Simulation summary

formula; symmetry; case; theory; remark; result; experimental value
Ti4AuSnC2; P-6m2; -; r2SCAN; -; formation energy -0.80 eV per atom; -
LiMn3S4F2; P-3m1; +2% uniaxial strain along [11-20]; MS-B86bl; -; "density of states within about 0.2 eV of the Fermi level 0.289 states/eV per atom; spin polarisation near the Fermi level 73.09 %; largest spin moment on one atom 4.295 μB"; -
TiAl; Pmma; -; SevenNet-0 (machine-learned potential); -; formation energy -0.42 eV per atom; TiAl (P4/mmm): formation enthalpy = -75 kJ/mol
ordered W0.25Mo0.75S2; P-6m2; +2.25% shear deformation between [1-100] and [0001]; HISS; -; calculated band gap 1.41 eV; -
Ga2Se2Te; I41md; -2% axial strain in the [001] direction; r2SCAN; -; "lattice constant a 7.367 Å; lattice constant c 10.61 Å; density 4.904 g/cm³; mean distance to the nearest neighbour 2.446 Å; shortest distance from Se to its first shell of neighbours 2.414 Å; longest distance from Se to its first shell of neighbours 2.471 Å"; unstrained Ga2Se2Te (I41md): a = 7.261, c = 10.72 Å (diffraction)
In3Al2GaSb6; P31m; -; PBEsol; without LO-TO splitting; highest zone-center phonon 297 cm⁻¹; -
Cu2In; Cmcm; (001) biaxial strain, ε = +1.5%; PBEsol; -; "density of states within about 0.2 eV of the Fermi level 0.280 states/eV per atom; energy relative to the unstrained cell 1.932 meV/atom; mean in-plane stress, positive in tension 1.564 GPa"; -
LaBrClI; Pm; -; HSE06; -; calculated band gap 3.92 eV; -
CsAlSe3; Cc; (001) biaxial strain, ε = -0.8%; HSE06; doubtful: two programs disagree under PBEsol; volume 34.6 Å³ per atom; -
LaCo2Ga2B; P4/mmm; +3.38% shear deformation between [100] and [001]; PBEsol+SOC; -; magnetic moment 0.24 μB per atom; -
MgCd5S4TeSe; Cm; -; PBEsol; -; bulk modulus 54 GPa; -
In2O3; C2/m; -; r²SCANh; -; calculated band gap 2.36 eV; In2O3 (bixbyite, Ia-3): band gap = 2.9 eV (direct)
Cs2Rb2OAt2; I4/mmm; -; SG4; -; lowest optical phonon at the zone centre (negative if imaginary) 27.41 cm⁻¹; -
SnBrI3; P21; at 4 GPa; PET-OMAD-S+D3(BJ) (machine-learned potential); -; lowest optical phonon at the zone centre (negative if imaginary) 18.38 cm⁻¹; -
BaPdZnGa; R3m; -; PET-MAD-S 1.6 (machine-learned potential); -; lowest optical phonon at the zone centre (negative if imaginary) 62.21 cm⁻¹; -
Au3Cu; I4/mmm; under biaxial strain of +2.4% in the (100) plane, other dimensions fixed; PET-OMAD-S (machine-learned potential); -; "energy relative to the unstrained cell 17.10 meV/atom; mean in-plane stress, positive in tension 6.845 GPa"; -